First-principles data

Compound & Symmetry & Theory & Computed band gap [eV] & experiment \\
\hline
ZrSiO4 & Cmmm & HSEsol & 3.0 & ZrSiO4 (I41/amd): band gap 7.1 eV (estimate from synchrotron-excited luminescence spectra) \\